Computed values

Task: estimate the r2SCAN result for GdFeAl4 (P21/m).
Answer: shear modulus 58 GPa and Young's modulus 142 GPa

Q: What does r2SCAN give for V2RuB2 (Cmmm)?
A: The net moment is 0.0 μB per atom.

Q: What does G0W0 with the Bethe-Salpeter equation (from r2SCAN) give for NaBa2Al2H11 (I4/mmm)?
A: The computed optical gap by G0W0 and the Bethe-Salpeter equation is 4.36 eV, the energy of the lowest direct exciton by G0W0 and the Bethe-Salpeter equation is 4.36 eV and the computed binding energy of the exciton that the optical gap counts is 0.47 eV.

Task: estimate the diffusion Monte Carlo on cohesion (with LDA's fixed nodes) result for Na3BeAlSi2O8 (P21212).
Answer: cohesive energy by diffusion Monte Carlo 5.68 eV per atom

Task: estimate the r2SCAN+U result for LiMnO2 (Pmmn).
Answer: energy of formation -2.2 eV per atom
Measurements on it find a formation enthalpy of -2.175 eV/atom (powder, 300 K).

Task: estimate the r2SCAN result for ordered Sr0.5Ca0.5O (P4/mmm).
Answer: net moment 0.0 μB per atom

Task: estimate the r2SCAN+U result for cubic lanthanum oxide.
Answer: computed least direct gap 4.05 eV
As measured, La2O3 (C-form, Ia-3) has an optical gap of 5.6 eV (film, onset of strong absorption, UV absorption edge).

Task: estimate the r2SCAN+U+rVV10 result for VMg4O5 (I4/m).
Answer: bulk modulus 174 GPa